Calculated properties

PBEsol predicts that HfZrGeSiO8 (I-4) has a cell volume per atom of 10.0 A^3/atom. LDA predicts that an atomically thin sheet of RhAsI (P3m1) (1 layer thick) (remark: doubtful) has a vacuum work function of 4.78 eV. LDA predicts that a sheet of rhombohedral ZnIn2S4 (R3m) (1 layer) (remark: doubtful) has a vacuum work function of 6.95 eV. In experiments on NaCrS2 (R-3m), the ordered moment is 2.48 μB (for Cr, powder neutron diffraction). PBEsol predicts that O3-type NaCrS2 has a largest local magnetic moment (spin contribution) of 2.889 Bohr magnetons. PBE+D3 predicts that an atomically thin sheet of ordered In0.5Ga0.5S (P63mc) (3 monolayers) (remark: doubtful) has an electron affinity (EA) of 5.10 eV. PET-OMAD-S (machine-learned potential) gives B substituting for Si (site 6 of 8) in Ge3Si4 (Imm2) (1 in 16) a substitution energy E_sub of 0.52 eV. PBEsol predicts that Ca2ZnCoSi4O12 (C2) has a formation enthalpy of -2.61 eV per atom. In experiments on In3PAs2 (alloy, F-43m), the band gap is 0.7 eV (0 K, transmission edge and photoluminescence). PBE gives In3PAs2 (P3m1) a calculated energy band gap of 0.00 eV. PBEsol predicts that Mg3Zn3Te5Se (P31m) has a longitudinal sound velocity vl (polycrystalline) of 3.732 km s⁻¹, a polycrystalline shear wave velocity of 1.845 km s⁻¹ and an elastic Debye temperature θD of 199.6 K. Stillinger-Weber (force field) predicts that Zn2SeTe (R3m) has a cell volume per atom of 25.6 A^3/atom. r2SCAN predicts that an atomically thin sheet of rhombohedral graphite (C) (R-3m) (4 monolayers) (remark: doubtful: it includes the strain energy of another functional's geometry) has a cleavage energy Ecl of 0.08 J m⁻². When SnF2 (monoclinic, C2/c) is measured, the density is 4.85 g/cm³. PBE gives SnF2 (P41212) a unit-cell parameter a of 5.267 Å, a c lattice constant of 8.461 Å, a density ρ of 4.434 g/cm3, a mean distance to the closest neighbouring atom of 2.139 Å and a closest atom–atom distance of 2.139 Å. PBEsol predicts that NbWO4 (Cmmm) has an incompressibility of 279 GPa. PBEsol predicts that the (1 1 0) face of TiNbSi4 (F222) (film 6.2 angstroms in thickness) has a surface formation energy of 2.69 J m⁻². PBE gives InAl4P3As2 (Cm) a closest atom–atom distance of 2.392 Å. LDA gives a neutral Mo interstitial in MoSeTe (P-6m2) (under -0.75% of biaxial strain in the (0001) plane, 24-atom cell, from the pure elements) (remark: doubtful: it includes the strain energy of another functional's geometry) an energy of formation of 2.74 eV.